Computed values

r2SCAN gives tungsten trioxide (WO3) [Cmcm] ([100] axis strained uniaxially by -3%) a volume of 13.9 Å³ per atom. Measurements on unstrained WO3 (P21/c) find a volume of 13.22 Å³/atom (diffraction).